DFT results

Crystal & Symmetry & System & Theory & Remark & Mean atomic volume [A^3/atom] & lab value \\
\hline
cubic CoZrF6 & - & (110) in-plane biaxial strain of +2% & PET-OMat-S (machine-learned potential) & - & 17.2 & unstrained CoZrF6 (Fm-3m): volume 15.93 Å³/atom (diffraction) \\
CrGe2S3 & Immm, no. 71 & under uniaxial strain of -2.4% in the [001] direction & SevenNet-l3i5 (machine-learned potential) & doubtful: it relaxed to a cell whose proportions differ from the given one's by over 8% & 18.4 & - \\
TaSiC2 & P3m1, no. 156 & (0001) in-plane biaxial strain of +1% & PBEsol & - & 12.3 & - \\
Li2BeSiO4 & C2221, no. 20 & (001) in-plane biaxial strain of -1% & SevenNet-0 (machine-learned potential) & - & 9.2 & unstrained Li2BeSiO4 (Pc): volume 8.88 Å³/atom (diffraction) \\
Ge11C & P3m1, no. 156 & (0001) in-plane biaxial strain of +1.6% & PBEsol & - & 21.7 & - \\
LiTiZr2 & Pmm2, no. 25 & at 6 gigapascals & PET-OMat-S (machine-learned potential) & - & 18.8 & - \\
WTaS2Se2 & P-6m2, no. 187 & - & optB88-vdW & - & 20.6 & - \\
α-CsCl & Pm-3m & -0.5% biaxial strain in the (111) plane & PBEsol & - & 33.3 & unstrained CsCl (Pm-3m): volume 34.84 Å³/atom (diffraction) \\
Ba2RuNbO6 & P4/mmm, no. 123 & (110) in-plane biaxial strain of +3% & LDA & - & 13.2 & - \\
WP & P-6m2, no. 187 & - & optB88-vdW & - & 14.9 & WP (Pnma): volume 14.39 Å³/atom (diffraction) \\
AgTlTe & Pnma, no. 62 & - & r2SCAN+SOC & - & 28.4 & volume 27.44 Å³/atom (diffraction) \\
CsReN2F2 & C2/c, no. 15 & under uniaxial strain of -2% in the [100] direction & PBEsol & - & 18.5 & - \\